Within GGA-PBEsol, BePbS₂ in #166 is found to have a volume of 18.1 Å^3/atom.
Within MACE-MPA-0 (machine-learned potential), Ba3ZrTi2O9 in P4/mmm is found to have a volume of 13.9 Å^3/atom.
Within SevenNet-l3i5 (machine-learned potential), SnCSi6 in P-42m is found to have a volume of 19.0 Å^3/atom.
ScV2N2I in P-6m2 was studied in GGA-PBE, where its volume equals 14.3 Å^3/atom.
Sb in #64 (at 2 GPa) was studied in PBE+D3(BJ), where its volume equals 28.0 Å^3/atom. When Sb (R-3m) at ambient pressure is measured, the volume is 30.20 Å³/atom (diffraction).
Within WC, Ni₃PdSi₂Sn₂ in #6 (-1.5% biaxial strain in the (001) plane) is found to have a volume of 15.2 Å^3/atom.
SiSn in #156 (-1.5% biaxial strain in the (0001) plane) was studied in SevenNet-l3i5 (machine-learned potential), where its volume equals 27.5 Å^3/atom.
Within GGA-PBE, HfN₂V in #187 is found to have a volume of 10.3 Å^3/atom.
AlIn₃O₆ in #146 was studied in DFT-LDA, where its volume equals 11.3 Å^3/atom.
TiWO5 in Amm2 was studied in DFT-LDA, where its volume equals 12.6 Å^3/atom.
CuH₃Zn in #221 (at 3 GPa) was studied in PET-OMat-S (machine-learned potential), where its volume equals 8.4 Å^3/atom.
GeI₃Tl in #160 was studied in GGA-PBEsol, where its volume equals 39.6 Å^3/atom.
Ga₉Ho₂MnRu₄ in #139 was studied in GGA-PBE, where its volume equals 16.0 Å^3/atom.
O₄SiSn in #173 (-2% biaxial strain in the (0001) plane) was studied in MACE-MPA-0 (machine-learned potential), where its volume equals 19.1 Å^3/atom.
TiTaWSi6 in P2 (-3% uniaxial strain along [001]) was studied in PET-OMat-S (machine-learned potential), where its volume equals 13.8 Å^3/atom.
Within GFN1-xTB (tight binding), GeSi₇ in #215 (+2.4% biaxial strain in the (001) plane) is found to have a volume of 22.8 Å^3/atom.
Ni2In-type Mn₂Sn (+0.5% uniaxial strain along [1-100]) was studied in PET-OMat-S (machine-learned potential), where its volume equals 16.1 Å^3/atom. In the lab, unstrained Mn2Sn (P63/mmc) shows a volume of 15.23 Å³/atom (diffraction).
Cr₂MgO₄ in #36 was studied in rigid-ion Morse (force field), where its volume equals 9.5 Å^3/atom. In experiments on Cr2MgO4 (Fd-3m), the volume is 10.33 Å³/atom (diffraction).
Within PBE+U, FMnO₃Te in #14 is found to have a volume of 14.0 Å^3/atom.
Within PET-OMat-S (machine-learned potential), ClI₂P₃Sn₆ in #12 (at 0.5 GPa) is found to have a volume of 28.5 Å^3/atom.
InN₂Sc in #156 was studied in GGA-PBEsol, where its volume equals 14.8 Å^3/atom.
CaF₄Hg in #65 was studied in GGA-PBE, where its volume equals 17.1 Å^3/atom.
Within GGA-PBEsol, Cu3TaTe3Se in R3m (-1.2% biaxial strain in the (10-10) plane) is found to have a volume of 24.0 Å^3/atom.
AlAsIn₂P₂ in #156 (-1.5% biaxial strain in the (0001) plane) was studied in GGA-PBE, where its volume equals 24.9 Å^3/atom.
Within GGA-PBEsol, SnPbS2 in P4/mmm is found to have a volume of 24.7 Å^3/atom.
Within SevenNet-l3i5 (machine-learned potential), Cd2SeTe in P3m1 is found to have a volume of 33.2 Å^3/atom.
Within GGA-PBE, LiPSe₂ in #12 is found to have a volume of 21.9 Å^3/atom.
In₂Te₃ in #9 was studied in vdW-DF-cx, where its volume equals 36.3 Å^3/atom. As measured, In2Te3 (F-43m) has a volume of 35.18 Å³/atom (diffraction).
Cd3P2 in P-3m1 was studied in r²SCAN, where its volume equals 21.5 Å^3/atom. Experimentally, Cd3P2 (Pn-3m) has a volume of 22.25 Å³/atom (diffraction).
Within CHGNet 0.3.0 (machine-learned potential), La₈N₄S₃Se₃ in #6 is found to have a volume of 25.9 Å^3/atom.
Ag in #225 was studied in SevenNet-l3i5 (machine-learned potential), where its volume equals 18.1 Å^3/atom. Measurements on Ag (Fm-3m) find a volume of 17.06 Å³/atom (diffraction).
W3SnSe5Te3 in Pm (-3% uniaxial strain along [010]) was studied in PBE+D3(BJ), where its volume equals 22.7 Å^3/atom.